Simulation summary

PBE+D3 run on zinc-blende BP in F-43m finished: calculated energy band gap = 1.21 eV; vs experiment: band gap = 2.0 eV (300 K)
HSEsol run on InNbO4 in P2/c finished: ΔEf = -2.41 eV per atom
rVV10 run on CeRu2Si2 in I4/mmm finished: elastic constant C33 = 212 GPa, elastic constant C44 = 70.8 GPa, elastic constant C66 = 110 GPa; vs experiment: C33 = 121.5 GPa (tetragonal ThCr2Si2-type, 300 K, elastic constants reported in earlier work)
MS2 run on wurtzite-stannite Cu2CdSiS4 finished: a-axis lattice constant = 7.609 angstrom, unit-cell edge length b = 6.423 angstrom, c-axis lattice parameter = 6.236 angstrom; vs experiment: a = 7.609, b = 6.481, c = 6.249 Å (single crystal, 296 K, single-crystal XRD, on the paper's own axes)
HSE06 run on CeIr2 in Fd-3m finished: ΔEf = -0.84 eV per atom
r2SCAN+D4 run on Nb2AlC MAX phase finished: cell volume per atom = 14.5 A^3/atom
MS2 run on cubic Laves phase ZrZn2 finished: ΔEf = -0.36 eV per atom; vs experiment: formation enthalpy = -148 kJ/mol (298 K)
LDA run on chloropyromorphite (Pb5(PO4)3Cl) finished: electronic part of the relative permittivity (εel) = 4.58
r2SCAN+D3 run on Li2EuGeS4 in I-42m finished: a-axis lattice constant = 6.498 angstrom, c-axis lattice parameter = 7.601 angstrom; vs experiment: a = 6.545, c = 7.696 Å
optB86b-vdW run on Zr5Pb3 in P63/mcm finished: ΔEf = -0.29 eV per atom; vs experiment: formation enthalpy = -404.8 kJ/mol, or -0.5244 eV/atom (high-temperature direct synthesis calorimetry)
revPBE run on CeCo3B2 in P6/mmm finished: cell volume per atom = 11.2 A^3/atom; vs experiment: volume = 11.23 Å³/atom (diffraction)
r2SCANh run on Ca2CuO3 in Immm finished: calculated energy band gap = 2.66 eV; vs experiment: band gap = 1.7 eV (electron spectroscopy)
r2SCAN run on RbBa2P5O15 in Pc finished: calculated min. direct gap = 5.98 eV
optB86b-vdW run on TaMn2 Laves phase finished: a-axis lattice constant = 4.770 angstrom, c-axis lattice parameter = 7.859 angstrom; vs experiment: a = 4.86, c = 7.94 Å (MgZn2 type (C14))
PBE+U run on Na3MoO4Cl in P4/nmm finished: ΔEf = -2.12 eV per atom
OFR2 run on α-Cd3As2 in I41/acd finished: ΔEf = -0.13 eV per atom; vs experiment: formation enthalpy = -9.1 kcal/mol (tetragonal, 298 K)